Relaxed structures from a DFT study of Cd on Nb's site in Nb2O5 (C2/c)

They can include metastable forms and reference structures, such as a clean host or a free molecule. Learned potentials proposed many of the starting structures, and made any amorphous part.

A periodic cell (CdNb19O50, charge -3), relaxed in r2SCAN with forces of up to 0.32 eV/Å left:
70
Lattice="6.3972 -7.3394 0.0298 -7.8231 -2.4465 5.3619 -4.9713 -7.3394 -5.4214" pbc="T T T"
Nb -0.654 -13.528 -4.064
O -5.525 -7.122 -4.084
Nb -3.535 -11.092 -4.047
Cd -3.578 -6.189 -4.019
O -1.773 -15.042 -3.371
O -1.717 -10.162 -3.426
O 2.043 -11.797 -2.876
O -4.24 -9.494 -2.908
O -0.653 -12.527 -2.489
O -7.085 -10.038 -2.544
O -0.724 -7.607 -2.508
O -3.207 -11.842 -2.053
O 3.171 -9.385 -1.991
O -3.226 -6.988 -1.864
O -6.056 -12.581 -1.438
Nb -1.458 -11.046 -1.384
Nb -7.819 -8.495 -1.382
Nb -4.236 -8.532 -1.36
Nb -4.35 -13.537 -1.336
Nb 2.096 -10.934 -1.34
O 0.316 -10.205 -1.335
O -6.03 -7.794 -1.331
Nb -1.455 -6.057 -1.335
Nb 2.137 -6.061 -1.347
O 0.36 -5.355 -1.316
O -8.801 -11.916 -0.791
O -2.419 -14.293 -0.69
O -2.44 -9.428 -0.685
O 3.933 -6.97 -0.691
O -2.461 -4.516 -0.687
O -5.029 -14.957 -0.501
O -4.956 -10.066 -0.187
O 1.44 -7.661 -0.236
O -4.973 -5.157 -0.197
O 1.429 -2.754 -0.174
O -7.786 -9.492 0.144
O -7.784 -14.417 0.156
O -1.401 -11.929 0.202
O -1.396 -7.054 0.205
O -1.431 -2.192 0.162
O -10.234 -10.304 0.538
O -3.955 -12.605 0.67
O -3.949 -7.7 0.714
O 2.419 -5.269 0.664
O -3.938 -2.782 0.724
O -6.756 -11.772 1.262
Nb -4.996 -11.074 1.339
Nb -8.588 -11.025 1.31
Nb -2.134 -8.632 1.318
O -6.751 -6.877 1.33
Nb -8.563 -6.164 1.326
Nb -4.982 -6.146 1.339
O -0.373 -4.413 1.326
O -0.346 -9.332 1.385
Nb 1.428 -8.539 1.367
Nb -2.168 -3.703 1.358
O -3.162 -10.143 2.001
O -3.146 -5.265 1.987
O -9.448 -7.649 2.06
O 0.733 -6.965 2.386
O -5.7 -9.507 2.475
O -5.648 -4.642 2.521
O -2.131 -7.616 2.846
O -8.519 -5.121 2.839
O -4.645 -6.992 3.367
O -4.654 -2.078 3.375
Nb -2.849 -10.96 4.048
O -1.063 -10.235 4.036
Nb -2.803 -6.085 4.036
Nb -5.676 -3.605 4.072

A periodic cell (CdNb19O50, charge -1), relaxed in r2SCAN with forces of up to 0.52 eV/Å left:
70
Lattice="6.3972 -7.3394 0.0298 -7.8231 -2.4465 5.3619 -4.9713 -7.3394 -5.4214" pbc="T T T"
O -5.704 -7.253 -4.348
Nb -0.739 -13.487 -4.105
Nb -3.522 -11.046 -4.065
Cd -3.779 -6.459 -4.03
O -1.826 -15.022 -3.361
O -1.693 -10.158 -3.415
O 2.882 -11.8 -2.891
O -4.227 -9.508 -2.891
O -7.101 -10.015 -2.554
O -0.77 -7.498 -2.612
O -0.553 -12.573 -2.505
O -3.121 -11.89 -2.046
O 3.18 -9.333 -1.942
O -3.246 -7.017 -1.876
O 0.45 -10.363 -1.521
O -6.06 -12.599 -1.408
Nb -1.47 -11.049 -1.447
Nb -7.815 -8.472 -1.395
O -6.016 -7.781 -1.37
Nb 2.063 -6.025 -1.381
O 0.267 -5.329 -1.396
Nb -4.257 -8.571 -1.315
Nb -1.503 -6.131 -1.272
Nb -4.367 -13.564 -1.234
Nb 2.216 -10.86 -1.165
O -8.804 -11.916 -0.807
O -2.379 -9.452 -0.696
O 3.836 -6.946 -0.732
O -2.435 -14.31 -0.626
O -2.449 -4.573 -0.564
O -5.039 -14.947 -0.355
O -4.961 -5.209 -0.258
O -4.943 -10.073 -0.166
O 1.368 -7.623 -0.233
O 1.416 -2.76 -0.198
O -7.752 -9.506 0.109
O -7.805 -14.402 0.159
O -1.362 -11.89 0.218
O -1.439 -2.264 0.155
O -1.375 -7.086 0.253
O -10.221 -10.32 0.497
O -3.921 -12.535 0.645
O -3.954 -2.792 0.636
O -3.938 -7.727 0.711
O 2.396 -5.268 0.654
O -6.742 -11.804 1.28
Nb -8.57 -11.009 1.252
O -6.809 -6.883 1.335
Nb -4.985 -6.17 1.305
Nb -8.51 -5.969 1.31
Nb -5.013 -11.055 1.393
O -0.337 -9.375 1.368
Nb -2.126 -8.681 1.357
Nb 1.381 -8.453 1.394
O -0.333 -4.448 1.394
Nb -2.101 -3.744 1.388
O -3.17 -5.277 1.985
O -3.168 -10.143 2.057
O -9.923 -7.322 2.239
O -5.756 -9.485 2.449
O 0.665 -6.993 2.454
O -5.656 -4.655 2.461
O -2.122 -7.637 2.865
O -8.502 -5.036 2.861
O -4.676 -6.993 3.349
O -4.649 -2.083 3.345
O -1.021 -10.213 4.021
Nb -2.811 -6.095 4.013
Nb -5.646 -3.615 4.004
Nb -2.822 -10.868 4.159

A periodic cell (CdNb19O50, charge +1), relaxed in r2SCAN with forces of up to 0.50 eV/Å left:
70
Lattice="6.3972 -7.3394 0.0298 -7.8231 -2.4465 5.3619 -4.9713 -7.3394 -5.4214" pbc="T T T"
O 1.014 -14.331 -4.451
Nb -0.822 -13.428 -4.068
Nb -3.576 -10.942 -4.116
Cd -3.325 -6.085 -3.952
O -1.73 -14.999 -3.368
O -1.709 -10.142 -3.41
O -4.208 -9.421 -2.967
O 2.036 -11.828 -2.932
O -0.659 -12.499 -2.511
O -7.096 -10.047 -2.498
O -0.709 -7.571 -2.478
O -3.2 -11.791 -2.114
O 3.163 -9.441 -2.006
O -3.197 -6.957 -1.837
Nb -4.069 -13.259 -1.386
Nb -1.328 -10.876 -1.397
Nb -7.78 -8.506 -1.363
Nb -4.225 -8.479 -1.372
O -6.02 -7.733 -1.441
Nb 2.147 -6.075 -1.37
Nb 2.143 -11.077 -1.336
O 0.413 -10.163 -1.284
Nb -1.381 -6.06 -1.263
O 0.398 -5.312 -1.251
O -5.939 -12.835 -1.248
O -8.774 -11.88 -0.804
O -2.417 -9.402 -0.709
O 3.919 -6.969 -0.708
O -2.443 -4.506 -0.651
O -2.588 -14.392 -0.596
O -6.223 -16.303 -0.398
O -4.959 -10.082 -0.274
O 1.382 -2.715 -0.276
O -4.965 -5.205 -0.213
O 1.438 -7.588 -0.14
O -1.455 -11.95 0.081
O -7.82 -14.372 0.178
O -7.738 -9.457 0.172
O -1.44 -2.164 0.187
O -1.377 -7.052 0.271
O -10.22 -10.252 0.541
O -3.971 -12.646 0.687
O -3.949 -7.729 0.695
O 2.461 -5.22 0.711
O -3.931 -2.777 0.733
O -6.771 -11.755 1.257
Nb -8.574 -10.977 1.332
Nb -5.022 -11.041 1.273
Nb -2.138 -8.645 1.334
O -6.731 -6.853 1.302
O -0.355 -9.369 1.396
Nb 1.414 -8.595 1.379
Nb -4.945 -6.183 1.351
Nb -8.49 -6.06 1.38
O -0.349 -4.392 1.394
Nb -2.163 -3.697 1.38
O -3.192 -10.147 1.966
O -3.115 -5.268 2.009
O -9.365 -7.522 2.163
O -5.717 -9.526 2.464
O -5.619 -4.594 2.468
O 0.725 -7.093 2.637
O -2.127 -7.649 2.885
O -8.337 -4.954 2.859
O -4.642 -6.982 3.369
O -4.629 -2.058 3.382
Nb -3.038 -11.05 4.022
Nb -2.768 -6.132 4.024
Nb -5.494 -3.668 4.043
O -1.077 -10.08 4.176

A periodic cell (CdNb19O50, charge +3), relaxed in r2SCAN with forces of up to 0.51 eV/Å left:
70
Lattice="6.3972 -7.3394 0.0298 -7.8231 -2.4465 5.3619 -4.9713 -7.3394 -5.4214" pbc="T T T"
Nb -3.418 -11 -4.169
O -5.496 -7.077 -4.121
Nb -0.721 -13.65 -4.033
Cd -3.552 -6.294 -3.992
O 1.241 -10.839 -3.527
O -1.652 -10.213 -3.413
O -1.784 -15.084 -3.265
O -4.166 -9.489 -3
O -0.765 -7.603 -2.55
O -0.634 -12.531 -2.529
O -7.031 -10.088 -2.51
O -3.192 -11.873 -2.11
O 3.2 -9.49 -1.983
O -3.241 -6.989 -1.85
O -6.036 -12.772 -1.396
Nb -1.292 -11.02 -1.392
Nb -4.201 -8.576 -1.412
Nb -1.438 -6.066 -1.372
O 0.368 -5.374 -1.373
Nb -4.139 -13.215 -1.295
O 0.449 -10.212 -1.258
Nb -7.782 -8.572 -1.324
O -6.024 -7.86 -1.345
Nb 2.146 -6.08 -1.341
Nb 2.245 -10.752 -0.91
O -8.799 -12.003 -0.813
O -2.408 -9.49 -0.735
O 3.954 -7.01 -0.703
O -2.43 -4.506 -0.652
O -2.636 -14.468 -0.612
O -4.935 -5.226 -0.373
O 1.416 -2.798 -0.335
O -4.909 -10.164 -0.248
O 1.451 -7.555 -0.057
O -7.56 -14.473 0.121
O -1.505 -12.04 0.108
O -7.627 -9.66 0.161
O -1.363 -7.063 0.197
O -1.372 -2.197 0.193
O -10.236 -10.331 0.479
O 2.575 -5.204 0.599
O -6.324 -14.2 0.703
O -4.029 -12.686 0.682
O -3.942 -7.769 0.68
O -3.929 -2.756 0.781
Nb -2.063 -8.588 1.24
O -6.784 -6.946 1.23
Nb -5.02 -6.222 1.18
O -6.676 -11.977 1.328
Nb -8.659 -10.987 1.254
Nb -4.802 -10.924 1.385
O -0.328 -9.416 1.352
Nb -8.561 -6.192 1.365
O -0.218 -4.49 1.387
Nb -1.919 -3.688 1.361
Nb 1.333 -8.446 1.536
O -3.072 -5.278 1.892
O -3.111 -10.198 2.005
O -9.637 -7.608 2.082
O -5.599 -4.687 2.356
O -5.761 -9.608 2.497
O 0.599 -7.127 2.728
O -8.481 -5.126 2.847
O -2.107 -7.724 2.852
O -4.626 -7.046 3.287
O -4.598 -2.163 3.383
Nb -2.847 -6.02 3.695
Nb -5.639 -3.706 3.921
O -0.987 -10.207 4.041
Nb -2.735 -10.931 4.061

A periodic cell (CdNb19O50, charge -2, atomic moments summing to 0.8 μB), relaxed in r2SCAN with forces of up to 0.37 eV/Å left:
70
Lattice="6.3972 -7.3394 0.0298 -7.8231 -2.4465 5.3619 -4.9713 -7.3394 -5.4214" pbc="T T T"
Nb -0.676 -13.52 -4.056
Nb -3.527 -11.048 -4.082
O -5.524 -7.094 -4.095
Cd -3.559 -6.202 -4.017
O -1.802 -15.025 -3.368
O -1.717 -10.165 -3.422
O 2.054 -11.799 -2.923
O -4.234 -9.495 -2.912
O -7.098 -10.03 -2.557
O -0.665 -12.517 -2.477
O -0.723 -7.615 -2.51
O -3.208 -11.838 -2.054
O 3.176 -9.398 -1.99
O -3.228 -6.991 -1.87
Nb -4.284 -13.352 -1.356
O -6.053 -12.584 -1.413
Nb -1.392 -11.004 -1.375
Nb 2.138 -10.968 -1.36
Nb -7.824 -8.486 -1.376
Nb -4.233 -8.535 -1.354
O 0.361 -10.197 -1.314
O -6.028 -7.804 -1.341
Nb -1.444 -6.076 -1.335
Nb 2.136 -6.051 -1.337
O 0.358 -5.347 -1.324
O -8.807 -11.916 -0.797
O -2.431 -14.287 -0.682
O -2.43 -9.427 -0.695
O 3.922 -6.977 -0.685
O -2.453 -4.52 -0.691
O -5.06 -14.984 -0.546
O -4.943 -10.085 -0.186
O 1.415 -7.618 -0.176
O -4.969 -5.176 -0.226
O 1.415 -2.759 -0.22
O -7.789 -9.487 0.145
O -7.8 -14.407 0.164
O -1.439 -11.921 0.193
O -1.399 -7.055 0.211
O -1.434 -2.195 0.162
O -10.245 -10.315 0.528
O -4.001 -12.661 0.664
O -3.949 -7.709 0.709
O 2.406 -5.255 0.671
O -3.944 -2.797 0.715
O -6.76 -11.772 1.264
Nb -8.59 -11.022 1.299
Nb -2.14 -8.631 1.327
O -6.741 -6.878 1.328
Nb -8.543 -6.175 1.329
Nb -4.967 -6.138 1.327
Nb -5.008 -11.063 1.356
O -0.349 -9.325 1.392
Nb 1.448 -8.596 1.363
O -0.353 -4.425 1.353
Nb -2.139 -3.713 1.356
O -3.163 -10.152 1.999
O -3.139 -5.267 1.979
O -9.45 -7.657 2.052
O -5.709 -9.524 2.495
O 0.683 -7.05 2.543
O -5.646 -4.631 2.489
O -8.524 -5.121 2.835
O -2.143 -7.62 2.856
O -4.65 -6.989 3.37
O -4.653 -2.075 3.383
Nb -2.849 -10.958 4.046
O -1.061 -10.229 4.036
Nb -2.819 -6.094 4.037
Nb -5.678 -3.606 4.043

A periodic cell (CdNb19O50, atomic moments summing to 0.9 μB), relaxed in r2SCAN with forces of up to 1.11 eV/Å left:
70
Lattice="6.3972 -7.3394 0.0298 -7.8231 -2.4465 5.3619 -4.9713 -7.3394 -5.4214" pbc="T T T"
O 0.957 -14.14 -4.366
Nb -3.593 -10.913 -4.093
Nb -0.926 -13.388 -4.03
Cd -3.242 -6.109 -3.954
O -1.729 -15.017 -3.367
O -1.715 -10.164 -3.393
O -4.224 -9.397 -2.958
O 2.077 -11.828 -2.938
O -0.701 -12.512 -2.452
O -7.085 -10.058 -2.5
O -0.726 -7.613 -2.499
O -3.229 -11.783 -2.085
O 3.207 -9.413 -2.009
O -3.202 -6.958 -1.833
Nb -4.097 -13.27 -1.396
Nb 2.204 -11.016 -1.375
Nb -1.321 -10.867 -1.368
Nb -7.789 -8.539 -1.372
O -6.029 -7.75 -1.421
Nb 2.163 -6.091 -1.391
O 0.427 -10.177 -1.299
Nb -4.23 -8.47 -1.342
Nb -1.363 -6.073 -1.278
O 0.407 -5.334 -1.264
O -5.955 -12.875 -1.225
O -8.761 -11.866 -0.818
O -2.419 -9.399 -0.714
O 3.915 -6.955 -0.695
O -2.408 -4.502 -0.672
O -2.595 -14.409 -0.624
O 1.427 -2.763 -0.28
O -4.937 -10.089 -0.24
O 1.443 -7.604 -0.163
O -4.923 -5.178 -0.231
O -6.253 -15.98 -0.117
O -1.448 -11.936 0.114
O -7.963 -14.295 0.231
O -7.754 -9.467 0.178
O -1.397 -2.133 0.199
O -1.367 -7.054 0.264
O -10.228 -10.316 0.514
O -3.973 -12.682 0.671
O -3.928 -7.724 0.699
O 2.379 -5.236 0.732
O -3.914 -2.775 0.725
O -6.752 -11.767 1.264
Nb -4.986 -11.076 1.302
Nb -8.566 -11.022 1.304
O -0.349 -9.36 1.339
O -6.7 -6.868 1.273
Nb -8.479 -6.109 1.343
Nb -4.937 -6.138 1.327
Nb -2.141 -8.619 1.362
Nb 1.409 -8.603 1.362
O -0.352 -4.398 1.4
Nb -2.158 -3.694 1.36
O -3.182 -10.151 1.97
O -3.086 -5.267 1.994
O -9.306 -7.607 2.135
O -5.724 -9.53 2.447
O -5.596 -4.623 2.458
O 0.732 -7.088 2.603
O -8.47 -5.095 2.849
O -2.123 -7.651 2.903
O -4.635 -6.995 3.358
O -4.634 -2.058 3.368
O -1.045 -10.306 3.919
Nb -2.89 -10.966 4.042
Nb -5.636 -3.606 4.011
Nb -2.83 -6.097 4.059

A periodic cell (CdNb19O50, charge +2, atomic moments summing to 0.9 μB), relaxed in r2SCAN with forces of up to 0.72 eV/Å left:
70
Lattice="6.3972 -7.3394 0.0298 -7.8231 -2.4465 5.3619 -4.9713 -7.3394 -5.4214" pbc="T T T"
O 1.007 -13.93 -4.534
Nb -3.6 -10.86 -4.059
Nb -1.055 -13.501 -3.995
Cd -3.287 -6.269 -3.838
O -1.7 -10.196 -3.377
O -1.741 -15.094 -3.326
O -4.213 -9.354 -2.971
O 2.114 -11.869 -2.937
O -0.686 -12.54 -2.512
O -7.083 -10.108 -2.49
O -0.741 -7.625 -2.464
O -3.223 -11.829 -2.097
O 3.22 -9.411 -2.003
O -3.204 -6.976 -1.75
Nb -4.097 -13.299 -1.389
Nb 2.209 -11.022 -1.388
O -6.048 -7.794 -1.432
Nb 2.181 -6.089 -1.393
O -5.986 -12.879 -1.256
Nb -1.326 -10.888 -1.349
O 0.424 -10.204 -1.304
Nb -7.81 -8.598 -1.322
Nb -4.251 -8.492 -1.288
Nb -1.346 -6.065 -1.25
O 0.428 -5.338 -1.265
O -8.743 -11.983 -0.726
O -2.427 -9.431 -0.692
O 3.952 -6.935 -0.677
O -2.388 -4.482 -0.674
O -2.617 -14.457 -0.617
O -4.945 -5.186 -0.255
O 1.411 -2.77 -0.284
O -4.938 -10.112 -0.226
O 1.481 -7.578 -0.116
O -6.588 -15.284 0.002
O -1.453 -12.005 0.092
O -7.659 -14.446 0.154
O -7.73 -9.524 0.218
O -1.346 -2.023 0.219
O -1.356 -7.05 0.297
O -10.202 -10.336 0.499
O -3.986 -12.702 0.668
O -3.952 -7.725 0.72
O 2.464 -5.177 0.713
O -3.913 -2.78 0.71
O -6.753 -6.911 1.247
O -6.743 -11.811 1.312
Nb -4.992 -11.097 1.324
O -0.381 -9.406 1.317
Nb -2.154 -8.597 1.349
Nb -5.035 -6.143 1.29
Nb -2.08 -3.513 1.252
Nb -8.541 -11.051 1.353
Nb 1.354 -8.648 1.364
Nb -8.537 -6.14 1.356
O -0.337 -4.382 1.381
O -3.052 -5.237 1.901
O -3.176 -10.158 1.991
O -9.349 -7.641 2.144
O -5.718 -9.534 2.458
O -5.571 -4.649 2.476
O 0.726 -7.139 2.625
O -2.11 -7.691 2.932
O -8.451 -5.1 2.862
O -4.586 -6.989 3.345
O -4.618 -2.119 3.368
Nb -2.825 -5.895 3.666
Nb -2.848 -10.919 3.957
O -1.037 -10.204 3.977
Nb -5.687 -3.617 4.036

A periodic cell (CdNb19O50, charge -2, atomic moments summing to 0.8 μB), relaxed in r2SCAN with forces of up to 0.27 eV/Å left:
70
Lattice="6.3972 -7.3394 0.0298 -7.8231 -2.4465 5.3619 -4.9713 -7.3394 -5.4214" pbc="T T T"
Nb -0.689 -13.55 -4.052
Nb -3.517 -11.053 -4.102
O -5.546 -7.127 -4.113
Cd -3.596 -6.251 -3.977
O -1.806 -15.054 -3.369
O -1.719 -10.186 -3.426
O 2.05 -11.816 -2.899
O -4.225 -9.499 -2.917
O -0.668 -12.534 -2.485
O -7.097 -10.07 -2.537
O -0.726 -7.63 -2.511
O -3.194 -11.85 -2.048
O 3.181 -9.407 -1.997
O -3.229 -7.01 -1.852
Nb -4.263 -13.388 -1.498
O -6.045 -12.72 -1.376
Nb -1.38 -11.016 -1.368
Nb 2.145 -10.976 -1.351
Nb -7.802 -8.547 -1.409
O 0.363 -10.206 -1.32
Nb -4.234 -8.561 -1.348
O -6.042 -7.809 -1.349
Nb -1.44 -6.097 -1.335
Nb 2.126 -6.099 -1.349
O 0.359 -5.368 -1.304
O -8.802 -11.934 -0.792
O -2.523 -14.347 -0.704
O -2.439 -9.454 -0.692
O 3.92 -6.991 -0.685
O -2.444 -4.535 -0.677
O -4.685 -15.002 -0.447
O -4.97 -10.087 -0.202
O 1.436 -7.676 -0.236
O -4.962 -5.185 -0.213
O 1.402 -2.776 -0.235
O -7.804 -9.504 0.139
O -7.769 -14.453 0.161
O -1.396 -11.969 0.171
O -1.401 -7.076 0.214
O -1.428 -2.216 0.162
O -10.244 -10.344 0.524
O -3.944 -12.593 0.664
O -3.953 -7.725 0.72
O 2.42 -5.26 0.663
O -3.931 -2.811 0.718
O -6.76 -11.784 1.259
Nb -4.995 -11.091 1.333
Nb -8.584 -11.044 1.299
Nb -2.148 -8.639 1.336
Nb 1.427 -8.607 1.34
O -6.773 -6.883 1.3
Nb -8.597 -6.173 1.335
Nb -5.005 -6.164 1.329
Nb -2.153 -3.75 1.346
O -0.355 -9.357 1.369
O -0.351 -4.424 1.385
O -3.169 -10.152 2.005
O -3.131 -5.293 1.981
O -9.458 -7.666 2.076
O 0.684 -6.981 2.352
O -5.713 -9.522 2.468
O -5.642 -4.66 2.506
O -8.511 -5.127 2.839
O -2.105 -7.657 2.883
O -4.659 -2.098 3.338
O -4.644 -7.018 3.361
O -1.061 -10.229 4.039
Nb -2.864 -6.137 4.041
Nb -5.677 -3.601 4.043
Nb -2.85 -10.971 4.055

A periodic cell (CdNb47O120, charge -3), relaxed in r2SCAN:
168
Lattice="-12.7944 0 -0.0595 -3.5454 7.3394 -10.813 -3.5454 -7.3394 -10.813" pbc="T T T"
O -7.671 0.249 -20.296
O -10.33 -0.349 -19.607
O -12.839 0.271 -19.125
O -15.648 -0.278 -18.763
O -11.762 -2.086 -18.267
O -18.148 0.351 -18.13
Nb -6.376 -1.176 -17.575
Nb -9.953 -1.15 -17.621
O -8.168 -0.45 -17.563
Nb -16.363 1.283 -17.604
Nb -12.791 1.256 -17.588
O -14.562 1.989 -17.551
O -17.364 -2.091 -16.956
O -10.962 0.379 -16.943
O -17.371 2.834 -16.945
O -7.092 -2.729 -16.42
O -13.463 -0.278 -16.406
O -7.087 2.173 -16.405
O -9.956 -2.169 -16.092
O -16.336 0.287 -16.055
O -9.937 2.729 -16.044
O -12.462 -2.829 -15.588
O -12.457 2.097 -15.55
O -6.076 -0.374 -15.503
O -8.86 -4.444 -14.912
Nb -10.644 -3.703 -14.916
Nb -7.08 -3.707 -14.882
O -15.274 -1.997 -14.939
Nb -17.05 -1.253 -14.922
Nb -13.477 -1.308 -14.875
O -8.868 0.46 -14.894
Nb -10.663 1.188 -14.895
Nb -7.088 1.183 -14.877
O -15.28 2.912 -14.896
Nb -17.066 3.645 -14.905
Nb -13.495 3.647 -14.895
O -11.672 -0.351 -14.277
O -11.653 4.507 -14.253
O -5.289 -2.802 -14.217
O -5.278 2.087 -14.203
O -14.126 -4.534 -13.886
O -7.816 -2.168 -13.731
O -14.218 0.28 -13.747
O -7.795 2.738 -13.718
O -14.152 5.153 -13.725
O -17.054 -5.147 -13.413
O -10.624 -2.736 -13.379
O -17.052 -0.277 -13.381
O -17.054 4.63 -13.37
O -10.632 2.151 -13.347
O -13.134 -2.044 -12.911
O -13.16 2.79 -12.864
O -6.783 -4.52 -12.846
O -6.787 0.366 -12.831
O -6.778 5.279 -12.826
O -16.017 -2.815 -12.271
Nb -11.382 -6.065 -12.205
Nb -7.821 -6.045 -12.191
O -9.601 -5.323 -12.228
Nb -14.301 -3.773 -12.18
Nb -4.963 -3.601 -12.168
Nb -11.446 -1.221 -12.209
Nb -7.851 -1.174 -12.195
O -9.611 -0.466 -12.237
Nb -14.194 1.263 -12.218
Nb -4.98 1.261 -12.166
O -15.989 1.986 -12.212
Nb -11.353 3.697 -12.193
Nb -7.789 3.729 -12.182
O -9.568 4.443 -12.195
Nb -14.182 6.198 -12.186
Nb -4.972 6.187 -12.151
O -12.348 5.221 -11.605
O -12.373 -4.522 -11.546
O -6.009 -2.082 -11.517
O -12.401 0.373 -11.541
O -5.998 2.81 -11.518
O -14.979 -5.203 -11.365
O -14.926 4.573 -11.092
O -8.534 -2.706 -11.019
O -14.91 -0.277 -11.042
O -8.521 2.167 -11.036
O -8.539 7.076 -11.039
O -11.332 -7.041 -10.671
O -11.354 -2.143 -10.658
O -4.974 5.148 -10.654
O -4.965 -4.611 -10.643
O -4.973 0.283 -10.63
O -11.354 2.722 -10.645
O -13.78 6.808 -10.288
O -7.555 -5.238 -10.184
O -13.909 -2.831 -10.193
O -7.498 -0.358 -10.151
O -13.887 2.089 -10.164
O -7.495 4.541 -10.146
Cd -14.951 -6.203 -9.474
Nb -5.663 -6.174 -9.493
O -10.31 -4.425 -9.499
Nb -12.115 -3.729 -9.496
Nb -8.53 -3.72 -9.491
O -3.911 -1.98 -9.48
Nb -14.906 -1.284 -9.519
Nb -5.704 -1.276 -9.484
O -10.298 0.451 -9.495
Nb -12.086 1.182 -9.505
Nb -8.52 1.186 -9.499
O -3.903 2.913 -9.461
Nb -14.907 3.644 -9.534
Nb -5.691 3.634 -9.475
O -10.306 5.356 -9.533
Nb -12.125 6.106 -9.503
Nb -8.543 6.093 -9.499
O -13.113 -0.357 -8.861
O -12.998 -5.213 -8.753
O -6.718 -2.809 -8.828
O -6.71 2.086 -8.833
O -13.093 4.509 -8.847
O -9.232 2.744 -8.364
O -2.94 -4.466 -8.306
O -9.24 -2.155 -8.322
O -2.84 0.281 -8.308
O -2.803 5.188 -8.314
O -12.077 -2.686 -7.98
O -5.688 -0.279 -7.953
O -12.078 2.154 -7.959
O -5.674 4.629 -7.95
O -5.68 -5.158 -7.917
O -8.232 -4.538 -7.452
O -14.593 -2.052 -7.476
O -8.204 0.372 -7.456
O -14.601 2.808 -7.47
Nb -6.378 -3.665 -6.795
Nb -2.838 -3.615 -6.769
Nb -12.786 -1.189 -6.806
Nb -9.212 -1.183 -6.783
O -11.006 -0.448 -6.787
Nb -6.398 1.261 -6.785
Nb -2.824 1.26 -6.772
O -4.611 1.991 -6.784
Nb -12.801 3.718 -6.817
Nb -9.227 3.713 -6.814
O -11.013 4.44 -6.812
O -4.637 -2.867 -6.72
O -13.816 0.368 -6.154
O -7.417 2.809 -6.155
O -7.432 -2.095 -6.133
O -9.931 2.132 -5.707
O -9.96 -2.718 -5.626
O -3.541 -0.273 -5.605
O -12.785 -2.156 -5.258
O -6.381 0.276 -5.254
O -12.785 2.725 -5.283
O -2.514 -2.781 -4.658
O -8.907 -0.354 -4.744
O -2.516 2.089 -4.724
O -5.331 -1.98 -4.064
Nb -7.136 -1.269 -4.089
Nb -3.556 -1.25 -4.059
O -11.719 0.465 -4.1
Nb -13.506 1.182 -4.118
Nb -9.945 1.237 -4.113
O -8.102 2.077 -3.464
O -1.734 -0.347 -3.383
O -4.264 0.295 -2.913
O -7.112 -0.285 -2.553
O -9.625 0.382 -2.079
O -12.431 -0.459 -1.429
O -2.484 0.373 -0.718
